Simulation summary

1. Lu4TiO4Se4 (C2/m): MACE-MPA-0 (machine-learned potential) volume 18.3 Å³/atom
2. beta-gallium(III) nitride: PW91 hole mass (harmonic mean over directions) 0.336 m_e; vs observed: GaN (P63mc): hole mass = 0.6 m_e (300 K)
3. C1 Ge1 Sn2 (R3m, No. 160): DFT (PBE) density of states within about 0.2 eV of the Fermi level 0.118 states/eV per atom
4. Ge1 O3 Zr1 (P4mm, No. 99): HSE06@PBE calculated smallest direct gap 3.577 eV
5. ZrSnSe4 (I-4), +3% biaxial strain in the (110) plane: RPBE calculated band gap 0.81 eV
6. Ca2 N2 Zn1 (I4/mmm, No. 139), uniaxial [110] strain of -1.2%: optB88-vdW volume 15.8 Å³/atom; vs observed: unstrained Ca2 N2 Zn1 (I4/mmm): volume = 16.26 Å³/atom (diffraction)
7. hexagonal Mg2Ni (P6222), -1.2% biaxial strain in the (10-10) plane: PET-OMAD-S (machine-learned potential) volume 16.4 Å³/atom; vs observed: unstrained Mg2Ni (P6222): volume = 17.17 Å³/atom (diffraction)
8. Al1 Ga1 Sb2 (R3m, No. 160), (0001) biaxial strain, ε = -1.2%: DFT (PBEsol) energy relative to the unstrained cell 3.195 meV/atom, mean in-plane stress, positive in tension -1.458 GPa
9. CsPbBr2I (P4/mmm), +1.6% biaxial strain in the (100) plane: DFT (PBEsol) energy relative to the unstrained cell 3.263 meV/atom, mean in-plane stress, positive in tension 0.746 GPa
10. C4 Mo3 Nb3 (P4mm, No. 99), (001) biaxial strain, ε = -1.6%: MACE-MPA-0 (machine-learned potential) energy relative to the unstrained cell 11.77 meV/atom, mean in-plane stress, positive in tension -9.748 GPa
11. Hf1 N4 Zr3 (P$\bar{6}$m2, No. 187): RPBE density of states within about 0.4 eV of the Fermi level 0.277 states/eV per atom
12. C1 N3 Nb2 Ta2 (Cm, No. 8), uniaxial [100] strain of -1.5%: DFT (r2SCAN) longest distance from N to its first shell of neighbours 2.363 Å, mean transverse strain 0.521 %